Crystal; Space group; System; experimental value; Method; Remark; Result
MgCdSn2O6; R3, no. 146; at p = 16 GPa; -; SevenNet-l3i5 (machine-learned potential); -; volume per atom 11 Å³/atom
Sc2InN3; P-3m1; -; -; LDA; -; calculated energy band gap 0.9 eV
cubic perovskite SrRuO3; -; at p = 10 GPa; SrRuO3 (Pnma) at ambient pressure: volume = 12.08 Å³/atom (diffraction); PBEsol; -; volume per atom 11 Å³/atom
fluorite TiO2; Fm-3m; -; TiO2 (phase not stated): band gap = 3.03 eV (300 K); GW (G₀W₀@LDA); -; calculated energy band gap 2.3 eV
alpha-Ge3N4; -; +1% isotropic strain within the (0001) plane; -; r2SCAN; -; calculated energy band gap 2.5 eV
NiCoAl5; R3m, no. 160; -; -; PBEsol; -; E_f -0.2 eV/atom
GaSe; -; two-dimensional structure, +1% uniaxial strain along the shortest lattice vector, other dimensions fixed; -; PET-MAD-S 1.6 (machine-learned potential); -; "elastic strain energy 0.718 meV atom⁻¹; uniaxial stress (tension positive) 0.747 N/m"
diamond cubic Si; Fd-3m; -; -; GFN1-xTB (tight binding); -; structural energy difference relative to the I-43m form -121.9 meV atom⁻¹
WMoSSe3; P3m1, no. 156; -; -; PBE+D3(BJ); -; E_f -0.7 eV/atom
HfZr3S8; P1; -2.4% uniaxial strain along [100]; -; GFN1-xTB (tight binding); -; "reciprocal of the direction-averaged inverse hole effective mass 0.692 m0; elastic strain energy 3.009 meV atom⁻¹; uniaxial normal stress (compression negative) -1.843 GPa"
Sn2CO6; C222, no. 21; -; -; PBE; -; calculated energy band gap 1.7 eV
WMoN2; P3m1, no. 156; under biaxial strain of -1.5% in the (10-10) plane, other dimensions fixed; -; PET-OMAD-S (machine-learned potential); -; "elastic strain energy 12.24 meV atom⁻¹; direction-averaged in-plane stress σ_ip (positive for tension) -13.64 GPa"
PdIrSi; P-62m, no. 189; -; -; LDA; -; average DOS within approximately ±0.2 eV of the Fermi level 0.623 states/eV per atom
Ge5Si3; R3m, no. 160; -1.5% isotropic strain within the (0001) plane; -; Tersoff (force field); -; "elastic strain energy 6.114 meV atom⁻¹; direction-averaged in-plane stress σ_ip (positive for tension) -3.084 GPa"
MoSnS3Se; Pm; -; -; rVV10; -; average DOS within approximately ±0.2 eV of the Fermi level 0.447 states/eV per atom
Sr2TiNbO6; P4/mmm, no. 123; -; -; CHGNet 0.3.0 (machine-learned potential); -; volume per atom 13 Å³/atom
RuNi3Si4; Pm, no. 6; under biaxial strain of +1% in the (001) plane, other dimensions fixed; -; r2SCAN; -; average DOS within approximately ±0.2 eV of the Fermi level 0.216 states/eV per atom
GeSnO3; Pm-3m, no. 221; lattice fixed to that of GeTiO3; -; HSE06; -; calculated smallest direct gap 3.497 eV
cubic perovskite AgMgF3; Pm-3m; -; -; LDA; -; "Hill-averaged Poisson ratio 0.311; aggregate compressional wave velocity V_P 5.723 km/s; v_t (polycrystal) 2.999 km/s; elastic-constant Debye temperature T_D 445.3 K"
AlN; -; two-dimensional structure; -; HSE06@PBE; -; electron affinity χ 2.2 eV
La3HgN; Pm-3m, no. 221; at p = 1 GPa; -; PBE+D3; -; average DOS within approximately ±0.2 eV of the Fermi level 0.839 states/eV per atom
tetradymite-type Bi2SeTe2; R-3m, no. 166; -; -; PET-OMat-S (machine-learned potential); doubtful: it includes the strain energy of another functional's geometry; structural energy difference relative to the Cm form -113.5 meV atom⁻¹
ReO3-type WO3; -; -; -; PBE; without LO-TO splitting; highest phonon wavenumber at q = 0 (without LO–TO splitting) 561 cm⁻¹
FeCoB2; I-4m2, no. 119; -; -; MACE-MPA-0 (machine-learned potential); -; volume per atom 8 Å³/atom
InSbSe2Te; R3m, no. 160; -; -; PBE+D3(BJ); -; bulk modulus B 38 GPa
SnO2; C2, no. 5; -1% isotropic strain within the (001) plane; unstrained SnO2 (rutile, P42/mnm): band gap = 3.6 eV (direct, low temperature); PBE0@PBE; -; calculated energy band gap 4.7 eV
Pb3HfZrTiO9; P3m1, no. 156; +1% isotropic strain within the (0001) plane; -; PBEsol; -; "reciprocal of the direction-averaged inverse hole effective mass 0.689 m0; elastic strain energy 2.197 meV atom⁻¹; direction-averaged in-plane stress σ_ip (positive for tension) 2.829 GPa"
auricupride (AuCu3); -; -; a = 3.75 Å (L1_2); PBEsol; -; "unit cell dimension a 3.713 Å; crystal density 12.57 g/cc; mean nearest-neighbour (NN) spacing 2.626 Å"
GeSiN2O; P21, no. 4; +1% strain applied along the [010] axis; -; PBE; -; "elastic strain energy 0.946 meV atom⁻¹; uniaxial normal stress (compression negative) 2.584 GPa"
SnGeO4; P321, no. 150; at p = 2 GPa; -; r2SCAN; -; relative volume change -5.157 %
lisitsynite (KBSi2O6); -; at p = 4.5 GPa; -; PBEsol; doubtful; reciprocal of the direction-averaged inverse hole effective mass 9.067 m0
Al2AsSb; P-4m2, no. 115; -; -; PBEsol; -; volume per atom 26 Å³/atom